1. (101)-oriented AgCu surface (P4/nmm), thickness t = 8.3 Å: HISS density of states within about 0.2 eV of the Fermi level 0.229 states/eV per atom
2. CsYbS2 (P6_3/mmc), Cl_S, 1/16 substitution: DFT (PBEsol) density of states within about 0.4 eV of the Fermi level 3.366 states/eV per atom
3. (11-20)-oriented Zr3C2 surface (R-3m), thickness t = 9.9 Å: DFT (PBEsol) density of states within about 0.2 eV of the Fermi level 0.655 states/eV per atom
4. Sn4S5SeTe2 (Pm), Sb_S (site 3 of 5), 1/10 substitution: rVV10 density of states within about 0.4 eV of the Fermi level 0.371 states/eV per atom
5. Mg2TaAlB8 (P6/mmm), V_Al^0, vs. pure elements, 48 atoms/cell: r2SCAN meta-GGA defect formation energy 2.17 eV
6. CaPtIn5 (P4/mmm), Co substituting for Pt, 1 in 4: HSE06 hybrid DFT substitution energy 2.49 eV
7. (110)-oriented Sc2RuCo surface (Fm-3m), thickness t = 4.4 Å: PBEsol+SOC work function 3.60 eV
8. Ca2LaNbO6 (Pc), Se_O (site 6 of 6), 1/24 substitution: HSE06 hybrid DFT substitution energy 3.91 eV
9. Cd3STe2 (P3m1), V_Te^0 (site 4 of 4), vs. pure elements, 48 atoms/cell: vdW-DF3-opt1 (remark: doubtful: it includes the strain energy of another functional's geometry) defect formation energy 2.51 eV
10. Sr3Au4Cu2 (C2/m): r2SCAN meta-GGA energy of formation -0.60 eV/atom
11. Pt5CdP (P4/mmm), Cd_P^0, vs. pure elements, 28 atoms/cell: MACE-MPA-0 (machine-learned potential) defect formation energy 3.14 eV
12. Ta3Fe (Pm-3n), Ti substituting for Ta, 1 in 24: optB88-vdW density of states within about 0.4 eV of the Fermi level 0.810 states/eV per atom
13. Ba2Au4ZnGa3 (C222), Pb_Ga (4-fold site), 1/9 substitution: optPBE-vdW (remark: doubtful: it includes the strain energy of another functional's geometry) substitution energy 0.32 eV
14. TiCuAl5 (R3m), O_i^0, supercell size: 28 atoms: MS0 density of states within about 0.4 eV of the Fermi level 0.519 states/eV per atom
15. LuIn5C3At6 (P31m): r2SCAN+D3(BJ) density of states within about 0.4 eV of the Fermi level 0.212 states/eV per atom, energy of mixing from Lu2CAt2 and In2CAt2 in the P-3m1 structure -13.54 meV/atom
16. H4FeO2Br2 (C2/m): HSE06 hybrid DFT (remark: doubtful) computed widest gap near the Fermi level 3.404 eV
17. Hf2TaNbC4 (R-3m): SOGGA11 (remark: doubtful: the average over energy may be far from the value at the Fermi level itself, and can even change the other way) density of states within about 0.4 eV of the Fermi level 0.283 states/eV per atom
18. Y4Si5Ge (C2/m): vdW-DF-cx density of states within about 0.4 eV of the Fermi level 0.328 states/eV per atom
19. Co3Al (Fm-3m), Ir_Co (next to 4 Al and 4 Co), 1/24 substitution: r2SCAN+rVV10 density of states within about 0.4 eV of the Fermi level 0.776 states/eV per atom, spin polarisation near the Fermi level -58.07 %, net spin moment of the cell 37.91 μB, largest spin moment on one atom 2.104 μB
20. ZrPdTe4 (P-3m1), Mo_Zr, 1/4 substitution: r2SCAN+rVV10 lattice constant a 4.004 Å, lattice constant c 12.00 Å, mean distance from the doped site to its 6 nearest neighbours 2.841 Å, change in volume per atom -1.229 %
21. Zn7Al (Fm-3m), Al_Zn^0 (next to 2 Al and 10 Zn), supercell size: 32 atoms: r2SCAN meta-GGA density of states within about 0.4 eV of the Fermi level 0.301 states/eV per atom
22. ZrNbTe4 (C2/m): rVV10 density of states within about 0.4 eV of the Fermi level 0.607 states/eV per atom
23. Ca5ZnIn4, slab model of the (110) surface, ~8 Å thick, outermost In replaced by Al: r2SCAN meta-GGA work function 3.41 eV
24. Mg12Zn2InGa3 (P-6): SevenNet-0 (machine-learned potential) bulk modulus 41 GPa
25. ordered Cd0.25Zn0.75Se (Cm), Ga_Cd, 1/4 substitution: HSE06 hybrid DFT computed widest gap near the Fermi level 1.656 eV, computed gap between filled and empty levels 0.000 eV; vs experiment: Cd0.25Zn0.75Se (alloy, F-43m): band gap = 2.46 eV (film, 15 K, photoluminescence)
26. 4M-yttrium fluoroselenide, I_Se (site 4 of 4), 1/16 substitution: r2SCAN meta-GGA computed widest gap near the Fermi level 2.561 eV, computed gap between filled and empty levels 0.000 eV
27. Ti2InN MAX phase: SevenNet-l3i5 (machine-learned potential) energy of formation -1.12 eV/atom
28. Ag7Al (P-1), neutral N interstitial, 24-atom cell, Ag-rich: r2SCAN meta-GGA defect formation energy 1.76 eV
29. CdCl2 (R-3m), sheet, 2 layers: r2SCAN+D3(BJ) mean electron mass 0.42 m_e
30. In2GaBP4 (Pm), F_i^0, supercell size: 32 atoms: DFT-LDA computed widest gap near the Fermi level 0.502 eV, computed gap between filled and empty levels 0.000 eV
31. platinum ditelluride (P6_3mc), 2D form, 3 layers thick: rVV10 density of states within about 0.2 eV of the Fermi level 0.313 states/eV per atom
32. ordered In0.75Al0.25Sb (C2): optB86b-vdW computed gap between filled and empty levels 0.059 eV